Simulation summary

1. GaAlO3 (space group R32), on the lattice of InAlO3: DFT (r2SCAN) computed smallest valence-to-conduction band gap at the same k-point 3.313 eV; vs experiment: GaAlO3 (alloy, R-3c): band gap 6.45 eV (film, XPS energy-loss onset)
2. WPd2NiSi2 (space group P3m1): DFT (PBEsol) formation energy per atom -0.29 eV per atom
3. KSbS2 (space group R-3m): DFT (r2SCAN) formation energy per atom -0.79 eV per atom
4. ScAlO3 (space group R32): DFT (PBE) min. optical phonon freq. at Γ (imag. as negative) 199.4 cm-1
5. hexagonal BN: PBE0 computed smallest valence-to-conduction band gap at the same k-point 5.526 eV; vs experiment: BN (hexagonal (layered), P63/mmc): smallest direct gap 6.42 eV (film, 300 K, photocurrent excitation spectroscopy)
6. LaGdB12 (space group Fm-3m), +2% uniaxial strain along [110]: DFT (PBEsol) density of states within about 0.4 eV of the Fermi energy 0.370 states/eV per atom, spin polarization P close to the Fermi level -68.97 %, max. atomic spin moment ms 6.618 μB, E_strain 2.638 meV/atom, uniaxial stress (tension positive) 4.287 GPa
7. W3MoSe8 (space group Pmm2), +2.4% uniaxial strain along [010]: HSE06@PBE computed band gap Eg 1.37 eV
8. SrBaZr2O6 (space group P4/mmm): DFT (PBE) V/N 14.9 Å³ per atom
9. PtCoOSe (space group R3m), +1.5% uniaxial strain along [1-100]: optB88-vdW V/N 14.3 Å³ per atom
10. MgCl2 (space group P42/mnm), -2% biaxial strain in the (001) plane: MACE-MPA-0 (machine-learned potential) V/N 22.0 Å³ per atom; vs experiment: unstrained MgCl2 (P-3m1): volume 22.68 Å³/atom (diffraction)
11. Pb6S3SeTe2 (space group C2/m), +1.6% uniaxial strain along [100], other dimensions held: DFT (PBE) E_strain 1.658 meV/atom, uniaxial stress (tension positive) 1.090 GPa
12. hexagonal CdTe: BLYP bulk elastic modulus 32 GPa; vs experiment: CdTe (F-43m): bulk modulus 42.4 GPa
13. ordered CdSe0.6Te0.4 (space group Imm2), +1.12% shear strain between [100] and [001]: bond-order (force field) E_strain 0.287 meV/atom, shearing stress 0.260 GPa
14. ZrSe2 (space group Fm-3m): r²SCAN+D3(BJ) formation energy per atom -1.24 eV per atom
15. Rb5AuSb2 (space group R-3m): DFT (PBE) formation energy per atom -0.45 eV per atom
16. Ni4Cu3Sn7 (space group P3m1): MACE-MPA-0 (machine-learned potential) formation energy per atom 0.22 eV per atom